At the Tersoff (force field) level, SiGe3 in P-4m2 (-3% biaxial strain in the (001) plane) shows an energy relative to the unstrained cell of 19.87 meV/atom and a mean in-plane stress, positive in tension of -4.958 GPa.
At the PET-OMat-S (machine-learned potential) level, Rh$_{4}$SiAs in R$\bar{3}$m shows a bulk modulus of 191 GPa.
According to r²SCAN, La$_{2}$ScTiO$_{6}$ in Fm$\bar{3}$m (using the La$_{2}$ScAlO$_{6}$ cell parameters) has a mean distance to the nearest neighbour of 2.093 Å and a mean distance from the Ti site to its 6 nearest neighbours of 1.915 Å.
In experiments on LaTe (Fm-3m), the bulk modulus is 55 GPa. At the GGA-PBE level, rock-salt LaTe in Fm-3m shows a bulk modulus of 55 GPa.
According to rev-vdW-DF2, Al4B4N7As in Pmm2 has a hole mass (harmonic mean over directions) of 0.402 m_e.
At the LDA level, K$_{3}$TaNb$_{2}$O$_{9}$ in Cmmm (remark: doubtful: it includes the strain energy of another functional's geometry) shows a formation energy of -3.0 eV per atom.
According to r²SCAN, SnGeSi2O8 in P1 (+3% biaxial strain in the (001) plane) has a volume of 17 Å³ per atom.
According to RPBE, ordered MnRhSb$_{0.5}$As$_{1.5}$ in Pm has a net magnetic moment of 0.0 μB per atom.
At the r2SCAN+rVV10 level, ordered GeS$_{0.5}$Se$_{0.5}$ in Pmn2$_{1}$ shows a density of 4.735 g/cm³ and a mean distance to the nearest neighbour of 2.479 Å.
According to GGA-PBEsol, Ag$_{2}$Cu$_{2}$Al$_{3}$ in I4mm (biaxial ε$_{∥}$ = +1%, (001) plane) has a theoretical band gap of 0.0 eV.
At the PBE+U level, Ca4Mn2O7 in Cmce shows a net magnetic moment of 0.0 μB per atom.
At the GGA-PBEsol level, ordered Ta$_{0.25}$Nb$_{0.75}$N in C2/m (P = 5 GPa) shows a volume of 10 Å³ per atom.
According to PBE+U, Rb4CuMnF8 in I4/mcm has a formation energy of -2.8 eV per atom.
According to GGA-PBE, Li$_{2}$CoSn$_{2}$ in I4$_{1}$/amd has a formation energy of -0.2 eV per atom.
When TaIr3 (Pm-3m) is measured, the volume is 14.70 Å³/atom (diffraction). At the vdW-DF-C09 level, Cu3Au-type TaIr$_{3}$ shows a volume of 15 Å³ per atom.
According to GFN1-xTB (tight binding), ordered Ge$_{0.25}$Si$_{0.75}$C in P3m1 has a mean electron effective mass of 0.60 electron masses.
At the LAK level, Sn2FeTaO6 in P4/mmm (remark: not the ground state; doubtful: it includes the strain energy of another functional's geometry) shows a formation energy of -2.0 eV per atom.
Experimentally, LuN (Fm-3m) has a volume of 13.53 Å³/atom (diffraction). At the GGA-PBE level, LuN in Fm-3m (remark: doubtful) shows a volume of 13 Å³ per atom.
At the GGA-PBE level, Sr$_{2}$BiTaO$_{6}$ in Amm2 (ε$_{biax}$ = +2% in the (010) plane, all other strains zero) shows a theoretical band gap of 1.3 eV.
Measurements on ZnTe (F-43m) find a band gap of 2.39 eV (2 K). According to GGA-PBE, sphalerite ZnTe has a theoretical smallest direct gap of 1.227 eV.
In the lab, unstrained YNbO4 (monoclinic fergusonite, C2/c) shows a band gap of 4.55 eV (powder, UV-vis diffuse reflectance). At the HSE06@PBE level, YNbO$_{4}$ in P2$_{1}$ (biaxial ε$_{∥}$ = -1.6%, (100) plane) shows a theoretical band gap of 4.5 eV.
According to LDA, BaSrAu10 in P6/mmm (remark: doubtful: it includes the strain energy of another functional's geometry) has a formation energy of -0.4 eV per atom.
In the lab, Sn (diamond cubic (alpha-Sn), Fd-3m) shows a highest zone-centre phonon of 198 cm⁻¹ (film, 300 K, Raman spectroscopy). According to PET-OMAD-S (machine-learned potential), alpha-Sn in Fd-3m (-1.6% uniaxial strain along [001]) (remark: without LO-TO splitting) has a highest zone-center phonon frequency of 186 cm⁻¹.
At the r²SCAN level, NbMo$_{3}$C$_{2}$N$_{2}$ in Pm (biaxial ε$_{∥}$ = -2.4%, (010) plane) shows a longest distance from Nb to its first shell of neighbours of 2.210 Å and a strain normal to the (010) plane of 1.825 %.
According to HSE06@PBE, BaSnN2C2S2Cl2 in Pm (+1.6% biaxial strain in the (001) plane, other dimensions held) (remark: doubtful: the step to a band edge, which was taken from another method's bands, may not hold here) has a theoretical band gap of 3.5 eV.
According to GGA-PBE, Al3ScN4 in P-43m (+1.6% uniaxial strain along [110], other dimensions held) has an energy relative to the unstrained cell of 2.694 meV/atom and a uniaxial stress, positive in tension of 4.746 GPa.
According to r²SCAN, ordered Hf$_{0.5}$Zr$_{0.5}$N in P$\bar{6}$m2 has a volume of 12 Å³ per atom.
At the r²SCAN level, Ge$_{2}$OF$_{2}$ in C2/m (remark: doubtful: it includes the strain energy of another functional's geometry) shows a formation energy of -1.8 eV per atom.
At the r²SCAN level, a sheet of WAsBr (+0.5% biaxial strain in its plane) shows an energy relative to the unstrained cell of 0.520 meV/atom and a mean in-plane stress, positive in tension of 0.617 N/m.
At the GGA-PBEsol level, ordered Mo$_{0.875}$W$_{0.125}$ in Im$\bar{3}$m (uniaxial [001] strain of -3%) shows a volume of 15 Å³ per atom.
According to GGA-PBEsol, LaPt$_{5}$ in P6/mmm (remark: doubtful) has a density of states within about 0.2 eV of the Fermi level of 0.632 states/eV per atom.
According to GGA-PBE, TiTaO4 in Cmmm has a density of states within about 0.2 eV of the Fermi level of 0.518 states/eV per atom, a spin polarisation near the Fermi level of 59.32 % and a largest spin moment on one atom of 0.403 μB.